[r²SCAN+U] Ag3MnF7 in Cm, monoclinic: enthalpy of formation = -1.80 eV atom⁻¹
[r²SCAN+U+rVV10] CsVBr3 in P6_3/mmc, hexagonal: enthalpy of formation = -1.62 eV atom⁻¹
[r²SCAN] GaMo4Te4Se4 in F-43m, cubic: enthalpy of formation = -0.55 eV atom⁻¹
[r²SCAN+U] SrCaMnGaO5 in C2, monoclinic: enthalpy of formation = -2.67 eV atom⁻¹
[r²SCAN+rVV10] C2H6N4O4PRb in Fdd2, orthorhombic: enthalpy of formation = -1.00 eV atom⁻¹
[r²SCAN+U] vanadium sesquioxide in Iba2, orthorhombic: enthalpy of formation = -2.52 eV atom⁻¹ [measured: V2O3 (R-3c): formation enthalpy = -290 kcal/mol (298 K)]
[r²SCAN+U] Na2UBr6 in P-3m1: enthalpy of formation = -1.70 eV atom⁻¹
[r²SCAN] berlinite (AlPO4) in P3121: enthalpy of formation = -2.86 eV atom⁻¹ [measured: formation enthalpy = -1733.4 kJ/mol (berlinite, 298.15 K)]
[r²SCAN+U] La5Mo2O12 in P1, triclinic: enthalpy of formation = -3.28 eV atom⁻¹
[r²SCAN] CaHfSi2O7 in C2, monoclinic: enthalpy of formation = -3.37 eV atom⁻¹
[r²SCAN] KCu2Se2 in I4/mmm, tetragonal: enthalpy of formation = -0.65 eV atom⁻¹
[r²SCAN] gallium niobate in C2/m, monoclinic: enthalpy of formation = -2.57 eV atom⁻¹
[r²SCAN+U] Mg2Ti7O15 in P2_1/m, monoclinic: enthalpy of formation = -3.25 eV atom⁻¹
[r²SCAN+rVV10] lucabindiite (KAs4O6Cl): enthalpy of formation = -1.48 eV atom⁻¹
[r²SCAN] strontium metaniobate in Pbam, orthorhombic: enthalpy of formation = -3.11 eV atom⁻¹
[r²SCAN] InMo4O6 in P4/mbm: enthalpy of formation = -1.74 eV atom⁻¹
[r²SCAN+rVV10] Pb2Bi2Se5 in P-3m1, trigonal: enthalpy of formation = -0.54 eV atom⁻¹
[r²SCAN] Tl2PaF7 in C2/c: enthalpy of formation = -3.29 eV atom⁻¹
[r²SCAN+rVV10] Ag2MnSnTe4 in I-42m: enthalpy of formation = -0.22 eV atom⁻¹
[r²SCAN] LaO(O2) in Cmcm, orthorhombic: enthalpy of formation = -2.30 eV atom⁻¹
[r²SCAN] NaNd3GeS7 in P6_3, hexagonal: enthalpy of formation = -1.80 eV atom⁻¹
[r²SCAN] Th2SbN2 in I4/mmm, tetragonal: enthalpy of formation = -1.75 eV atom⁻¹
[r²SCAN] CuAlCr4S8 in F-43m, cubic: enthalpy of formation = -1.07 eV atom⁻¹
[r²SCAN+rVV10] Cu2InGaTe4 in I-4, tetragonal: enthalpy of formation = -0.32 eV atom⁻¹
[r²SCAN+rVV10] PuBr3-type neptunium tribromide: enthalpy of formation = -1.94 eV atom⁻¹ [measured: NpBr3 (phase not stated): formation enthalpy = -174 kcal/mol (298 K)]
[r²SCAN+U] NiFe2(PO4)2 in P2_1/c, monoclinic: enthalpy of formation = -2.11 eV atom⁻¹
[r²SCAN+U] BaMn(AsO4)2 in C2/m: enthalpy of formation = -1.97 eV atom⁻¹
[r²SCAN] LaYCu2O2Te2 in P4mm, tetragonal: enthalpy of formation = -2.04 eV atom⁻¹
[r²SCAN] Sr2VO4Cl in Pbcm: enthalpy of formation = -3.12 eV atom⁻¹
[r²SCAN+rVV10] SrAu2GeSe2S2 in C2, monoclinic: enthalpy of formation = -0.75 eV atom⁻¹
[r²SCAN] sodium orthosilicate in P-1, triclinic: enthalpy of formation = -2.28 eV atom⁻¹ [measured: formation enthalpy = -2100 kJ/mol (298 K, Kubaschewski's thermochemical tables)]
[r²SCAN+rVV10] C4H8BNaO4 in C2/c, monoclinic: enthalpy of formation = -0.80 eV atom⁻¹